Calculated properties

orthorhombic ordered Hf$_{0.25}$Ti$_{0.75}$O$_2$ in Cmmm was studied in LDA, where its volume equals 10.6 Å³/atom.

When Al2O3 (R-3c) is measured, the volume is 8.50 Å³/atom (diffraction). orthorhombic alumina in Fdd2 was studied in PBE, where its volume equals 8.6 Å³/atom.